Simulation summary

Ti4MoCu3 (space group P4/mmm) | MACE-MPA-0 (machine-learned potential) (remark: without LO-TO splitting) | highest zone-center phonon frequency 234 cm-1
trigonal Ba3HfMn2O9 (space group P-3m1), strained +4.5% in shear between [0001] and [11-20] | DFT (r2SCAN) | net magnetic moment 0.00 μB/atom
trigonal Pt3SeS3Te2 (space group P3m1), P3m1 ordered phase, 33% dissimilar pairs | rev-vdW-DF2 | density of states within about 0.4 eV of the Fermi level 0.351 states/eV per atom
Pu3Cd (space group P4mm) | HSE12s | net magnetic moment 0.00 μB/atom
PSeO (space group I4/mmm) | mBEEF | density of states within about 0.2 eV of the Fermi level 0.139 states/eV per atom
cubic Ti7Te (space group Fm-3m) | PBEsol+SOC | density of states within about 0.2 eV of the Fermi level 1.405 states/eV per atom
orthorhombic AuCu2GaS4 (space group Fmm2) | GAM | density of states within about 0.4 eV of the Fermi level 0.624 states/eV per atom
tetragonal ordered In0.25Ga0.5Al0.25As (space group I-4) | TASK | theoretical smallest direct gap 1.814 eV
triclinic C12H4I4O2S4 (space group P-1) | r2SCAN+D3(BJ)-ATM | volume 17.1 Å³/atom; vs experiment: volume 17.76 Å³/atom (300 K, diffraction)
trigonal Sr6SbP5 (space group P31m) | PET-OMat-S (machine-learned potential) | volume 30.2 Å³/atom
monoclinic ordered MoReS2.5Te0.5Se (space group Pm), uniaxially strained by +1.5% along [100] | DFT (LDA) | theoretical band gap 0.00 eV
trigonal Fe7InAl4 (space group P-3m1) | hybrid DFT (HSE06) | net magnetic moment 1.56 μB/atom
monoclinic FePt2Ni6 (space group C2/m) | DFT (r2SCAN) | density of states within about 0.2 eV of the Fermi level 0.877 states/eV per atom | spin polarisation near the Fermi level -65.09 % | largest spin moment on one atom 3.201 μB
cubic ordered Sc0.25Al0.75N (space group P-43m) | hybrid DFT (HSE06) | lattice constant a 4.495 Å | density 3.327 g/cm³ | mean distance to the nearest neighbour 1.931 Å
trigonal Fe5S6 (space group P-31c) | DFT (r2SCAN) | density of states within about 0.4 eV of the Fermi level 0.742 states/eV per atom
Ti4Mn3Pd (space group P4/mmm), -0.8% uniaxial strain along [110] | SevenNet-l3i5 (machine-learned potential) | volume 13.9 Å³/atom
monoclinic Cr3Te2Se2 (space group C2/m) | DFT (r2SCAN) | formation energy -0.59 eV/atom
cubic Ba4Al6O12S (space group I-43m) | DFT-PBEsol | Poisson's ratio (Hill average) 0.310 | longitudinal speed of sound in a polycrystal 6.063 km/s | transverse speed of sound in a polycrystal 3.180 km/s | elastic Debye temperature 400.0 K
tetragonal SmSb2O4Cl (space group P4/mmm) | DFT (r2SCAN) | formation energy -2.06 eV/atom
cubic ordered Hf0.5Ti0.5Cl3 (space group Fm-3m) | SevenNet-l3i5 (machine-learned potential) (remark: without LO-TO splitting) | highest zone-center phonon frequency 371 cm-1
triclinic C16H4Cl4N4 (space group P-1), at 6 gigapascals | DSH | theoretical band gap 2.65 eV
rhombohedral La2SnBr2 (space group R-3m) | DD-r2SCANH | theoretical band gap 0.74 eV
tetragonal TiO2 (space group I41/amd) | DFT (r2SCAN) | volume 24.3 Å³/atom; vs experiment: TiO2 (P42/mnm): volume 10.41 Å³/atom (diffraction)
γ-MnS (space group P63mc), at 0.5 GPa | DFT-PBEsol (remark: not the ground state) | lattice constant a 3.921 Å | lattice constant c 6.316 Å | density 3.436 g/cm³ | mean distance to the nearest neighbour 2.388 Å | shortest distance from S to its first shell of neighbours 2.388 Å | longest distance from S to its first shell of neighbours 2.397 Å; vs experiment: MnS (wurtzite, P63mc) at ambient pressure: a = 3.985, c = 6.45 Å (298 K), density 3.248 g/cm³
cubic NpB12 (space group Fm-3m) | DFT-PBEsol | volume 7.8 Å³/atom
Ta4V5 (space group I4/mmm) | PET-OMAD-S (machine-learned potential) | formation energy 0.02 eV/atom
1T-TiSe2 (space group P-3m1), -0.75% uniaxial strain along [11-20] | r2SCAN+D3(BJ) | density of states within about 0.2 eV of the Fermi level 0.226 states/eV per atom | mean Fermi velocity 3.337 10⁵ m/s | energy relative to the unstrained cell 0.525 meV/atom | uniaxial stress, positive in tension -0.872 GPa
tetragonal Sc5Pt4Sn (space group P4/mmm), uniaxial strain ∥ [100]: +2.4%, transverse dimensions constant | MVS | theoretical band gap 0.00 eV
monoclinic Ru4CoIr7 (space group C2), uniaxially strained by -3.6% along [010] | r2SCAN+rVV10+SOC | density of states within about 0.4 eV of the Fermi level 0.938 states/eV per atom
monoclinic C10H4Br4N2 (space group Cc), at 6 gigapascals | HISS | mean electron effective mass 1.96 m_e
tetragonal CsO2 (space group I4/mmm), biaxially strained by +2.4% in the (001) plane | DFT-PBEsol (remark: without LO-TO splitting) | highest zone-center phonon frequency 1190 cm-1; vs experiment: unstrained CsO2 (I4/mmm): highest zone-centre phonon 1136 cm⁻¹ (single crystal, Raman)
orthorhombic ordered SnS0.25Se0.25Te0.5 (space group Cmmm), at 1 gigapascals | N12 | volume 28.1 Å³/atom